Within DFT-PBEsol, monoclinic V2TaTiC4 (#12) is found to have a mean distance from the Ti site to its 6 nearest neighbours of 2.146 Å.
A 2D sheet of Al2SeS was studied in WC, where its mean in-plane Young's modulus of the sheet equals 76.11 N/m.
monoclinic Hf3Si3N8 (#5) was studied in MACE-MPA-0 (machine-learned potential), where its volume equals 11.8 Å³/atom.
Measurements on unstrained PbSnO3 (Fd-3m) find a band gap of 2.8 eV (powder, UV-vis diffuse reflectance). orthorhombic lead metastannate (PbSnO3) (#38) (+2.25% biaxial strain in the (010) plane) was studied in hybrid DFT (HSE06), where its calculated band gap equals 1.91 eV.
Within vdW-DF, cubic LiPdIn2 (#225) is found to have a density of states within about 0.2 eV of the Fermi level of 0.308 states/eV per atom, a mean Fermi velocity of 10.79 10⁵ m/s, a shear modulus (Hill average) of 17.99 GPa, a Young's modulus (Hill average) of 48.41 GPa, an elastic constant C11 of 61.28 GPa and an elastic constant C12 of 47.67 GPa.
Within DFT-PBE, L12 TaRh3 is found to have a density of states within about 0.2 eV of the Fermi level of 0.560 states/eV per atom, a mean Fermi velocity of 5.094 10⁵ m/s, a shear modulus (Hill average) of 152.9 GPa, a Young's modulus (Hill average) of 384.5 GPa, an elastic constant C11 of 412.8 GPa and an elastic constant C12 of 189.3 GPa.
Within AM05, orthorhombic MgHg2O3 (#36) is found to have a lowest optical phonon at the zone centre (negative if imaginary) of 31.65 cm⁻¹.
cubic FePtPd2 (#225) (at 4 GPa) was studied in DFT (r2SCAN), where its volume equals 14.5 Å³/atom.
Within DFT (LDA), Zn2SSe (P3m1) is found to have a volume of 20.2 Å³/atom.
Within DFT-PBEsol, ZrTiO4 (P21/m) (at 9 GPa) is found to have a volume of 10.2 Å³/atom.
hexagonal lanthanum oxysulfide (-1.2% biaxial strain in the (10-10) plane) was studied in SevenNet-0 (machine-learned potential), where its energy relative to the unstrained cell equals 2.598 meV/atom and its mean in-plane stress, positive in tension equals -1.767 GPa.
WMo3S8 (Imm2) (+0.5% biaxial strain in the (010) plane) was studied in PET-OMat-S+D3(BJ) (machine-learned potential), where its volume equals 17.7 Å³/atom.